DFT results

compound & symmetry & system & theory & remark & result & experimental value \\
\hline
ScY$_{3}$O$_{6}$ & R3 & -1.6% uniaxial strain along [0001] & DFT (PBEsol) & - & volume 13 Å³/atom & - \\
Cu$_{2}$NiCo$_{3}$ & Amm2 & - & MACE-MPA-0 (machine-learned potential) & - & formation energy 0.1 eV/atom & - \\
HfRuGe & Pnma & - & DFT (PBEsol) & - & volume 16 Å³/atom & - \\
Li2InNiF8 & Cmmm & - & r2SCAN+rVV10 & doubtful & hole mass (harmonic mean over directions) 4.359 m_e & - \\
Pb$_{2}$Zr$_{3}$HfAs$_{2}$ & P$\bar{6}$m2 & - & HSEsol+SOC & doubtful: it includes the strain energy of another functional's geometry & energy relative to the P3m1 order 0.016 meV/atom & - \\
Sn$_{2}$InPd$_{9}$ & P4/mmm & - & PET-OMat-S (machine-learned potential) & - & elastic constant C44 67.82 GPa; Poisson's ratio (Hill average) 0.345; longitudinal speed of sound in a polycrystal 4.352 km/s; transverse speed of sound in a polycrystal 2.115 km/s; elastic Debye temperature 278.1 K & - \\
Pb2CaB6O12 & R-3 & -0.75% biaxial strain in the (0001) plane & r2SCAN+rVV10 & - & volume 12 Å³/atom & - \\
Ta$_{2}$Ba$_{4}$O$_{9}$ & P6$_{3}$/m & +2.4% uniaxial strain along [1-100], other dimensions held & HSE06 hybrid DFT & - & calculated smallest direct gap 5.595 eV; energy relative to the unstrained cell 4.180 meV/atom; uniaxial stress, positive in tension 3.265 GPa & - \\
GeSe$_{2}$ & I$\bar{4}$2d & -1.5% biaxial strain in the (110) plane & DFT-LDA & doubtful: it relaxed to a cell whose proportions differ from the given one's by over 8% & energy relative to the unstrained cell 1.831 meV/atom; mean in-plane stress, positive in tension -0.776 GPa & - \\
PdSmGe & Cmcm & - & PET-OMat-S (machine-learned potential) & - & bulk modulus 88 GPa & - \\
wurtzite InP & P63mc & -2.4% biaxial strain in the (10-10) plane, other dimensions held & r2SCAN meta-GGA & - & calculated band gap 1.4 eV & InP (P63mc): band gap 1.42 eV (nanostructure, 300 K, photoluminescence) \\
Xe & P6$_{3}$/mmc & - & PET-MAD-S 1.6+D3(BJ) (machine-learned potential) & - & bulk modulus 4 GPa & bulk modulus 4.3 GPa (hcp, high-pressure phase) \\
C$_{16}$H$_{12}$N$_{2}$O$_{8}$PtS$_{4}$ & P$\bar{1}$ & at 6 GPa & HSE06+D3(BJ) & doubtful: the cell isn't fully relaxed & lowest optical phonon at the zone centre (negative if imaginary) 76.96 cm⁻¹ & - \\
CoRh$_{8}$ & I4/mmm & at 2 GPa & DFT (PBEsol) & doubtful: the cells may be in different spin or electronic states, so their differences needn't come from the stated change & change in volume -0.245 % & - \\
Si-V & - & started as Cmcm & PBEsol+D3 & - & density of states within about 0.4 eV of the Fermi level 0.390 states/eV per atom; energy relative to the P6/mmm structure 2.42 meV/atom & - \\
Sn$_{3}$GaIn$_{2}$Ag$_{2}$ & C222 & +2% biaxial strain in the (100) plane, other dimensions held & HSE06 hybrid DFT & doubtful: it relaxed to a cell whose proportions differ from the given one's by over 8% & calculated band gap 0.0 eV & - \\
UFeGa & P-62m & +2.4% uniaxial strain along [0001] & MACE-MPA-0 (machine-learned potential) & - & volume 16 Å³/atom & - \\
SnNi$_{4}$SiO$_{8}$ & F$\bar{4}$3m & spins up-up-down-down & HLE17 & - & calculated band gap 1.9 eV & - \\
CuInBaS$_{3}$ & Cmcm & - & DFT (PBEsol) & - & electron effective mass 0.18 m_e & - \\
MoPbF$_{6}$ & R$\bar{3}$ & - & GAM & - & volume 19 Å³/atom & - \\
Si2CN4 & Aea2 & -1% uniaxial strain along [010] & GFN1-xTB (tight binding) & - & volume 14 Å³/atom & - \\
Cs$_{3}$Cl$_{2}$Br & P$\bar{6}$m2 & +0.8% uniaxial strain along [0001] & HSE06@PBE & - & calculated smallest direct gap 5.666 eV & - \\
CaScAuSe3 & P21/m & - & r2SCAN meta-GGA & - & mean distance from the Ca site to its 6 nearest neighbours 3.031 Å & - \\
Rh$_{12}$V$_{3}$Ti & Im$\bar{3}$m & - & PET-MAD-S 1.6 (machine-learned potential) & - & volume 14 Å³/atom & - \\